{"formula": "IrO2", "sg": "P42/mnm", "case": "(100) surface, 11.2 Å film", "xc": "DFT (r2SCAN)", "remark": "doubtful: the cells may differ in a second way, such as a distortion that only some of them made, so their differences needn't come from the stated change", "work function [eV]": 6.20}
{"formula": "BaLiBiTe₃", "sg": "P2₁/m, monoclinic", "xc": "SOGGA", "E_form [eV atom⁻¹]": -0.90}
{"formula": "SrNi₂Ga₉", "sg": "P6/mmm, hexagonal", "case": "Pb substitutional on Ga (2-fold site), substituted fraction x = 1/18", "xc": "DFT-PBEsol", "DOS near EF (about ±0.4 eV) [states/eV per atom]": 0.376}
{"formula": "ScPd2Cu", "sg": "I4/mmm", "case": "(100) surface, 10.1 Å film", "xc": "hybrid DFT (HSE06)", "DOS near EF (about ±0.2 eV) [states/eV per atom]": 0.274}
{"formula": "Ca5Pd4Ag", "sg": "P4/mmm", "case": "(110) surface, 5.0 Å film", "xc": "hybrid DFT (HSE06)", "DOS near EF (about ±0.2 eV) [states/eV per atom]": 0.331}
{"formula": "Ta₂W₄Mo", "sg": "Cm, monoclinic", "xc": "r2SCAN+SOC", "remark": "doubtful: it includes the strain energy of another functional's geometry", "E_form [eV atom⁻¹]": -0.09}
{"formula": "Ta₅Mo₃", "sg": "P4/mmm, tetragonal", "case": "neutral Mo vacancy defect (site 1 of 2), 32-atom supercell, Mo-rich conditions", "xc": "rMS-RPBEl", "remark": "doubtful: it includes the strain energy of another functional's geometry", "defect formation energy [eV]": 3.12}
{"formula": "ZrPt₇Ge₂", "sg": "Fmmm, orthorhombic", "case": "Cu substitutional on Pt (10-fold site), substituted fraction x = 1/21", "xc": "r2SCAN+rVV10", "remark": "doubtful: it includes the strain energy of another functional's geometry", "substitution energy [eV]": 0.88}
{"formula": "tetragonal lead(II) titanate", "sg": "P4mm, tetragonal", "xc": "WC", "remark": "doubtful: it relaxed to a cell whose proportions differ from the given one's by over 8%", "single-crystal elastic constant C44 [GPa]": 62.26, "ν_VRH": 0.261, "aggregate compressional wave velocity VP [km/s]": 4.847, "speed of sound (shear waves, polycrystal) [km/s]": 2.755, "ΘD (elastic) [K]": 393.6, "measured": "C44 69 GPa (tetragonal), Poisson's ratio 0.2 (perovskite, ceramic, approximate), Debye temperature 337 K (polycrystal, calorimetric, specific heat)"}
{"formula": "chalcopyrite-type zinc germanium diphosphide", "case": "Pt substitutional on Ge, substituted fraction x = 1/8", "xc": "hybrid DFT (HSE06)", "calculated max. energy gap near EF [eV]": 0.861, "calculated HOMO-LUMO gap [eV]": 0.000, "measured": "undoped ZnGeP2 (chalcopyrite, I-42d): band gap 2.2 eV (298 K)"}
{"formula": "RuIrO4", "sg": "I41md", "case": "(110) surface, 11.2 Å film", "xc": "DFT (LDA)", "remark": "doubtful: it includes the strain energy of another functional's geometry", "specific surface energy [J/m²]": 2.53}
{"formula": "LTO lanthanum copper oxide", "case": "Te substitutional on Cu, substituted fraction x = 1/4", "xc": "DFT (r2SCAN)", "cell parameter a [Å]": 5.627, "b-axis lattice constant [Å]": 12.99, "lattice parameter c [Å]": 5.743, "mean dopant–neighbour distance over the 4 closest atoms [Å]": 2.040, "change in cell volume per atom [%]": 10.04}
{"formula": "La₈Ge₅As", "sg": "I4̄, tetragonal", "case": "neutral interstitial C atom, supercell size: 28 atoms, reference: pure elements", "xc": "r2SCAN+SOC", "remark": "doubtful: it includes the strain energy of another functional's geometry", "defect formation energy [eV]": 1.33}
{"formula": "BaCaAu2As2", "sg": "P-3m1", "case": "(11-20) surface, 4.5 Å film", "xc": "DFT-PBEsol", "specific surface energy [J/m²]": 0.85}
{"formula": "CrCoPt₂", "sg": "P4/mmm, tetragonal", "xc": "DFT-PBEsol", "remark": "doubtful", "speed of sound (shear waves, polycrystal) [km/s]": 3.030, "ΘD (elastic) [K]": 423.6}
{"formula": "monoclinic scandium sesquioxide", "case": "Se substitutional on O (site 3 of 5), substituted fraction x = 1/27", "xc": "DFT-PBEsol", "substitution energy [eV]": 5.50}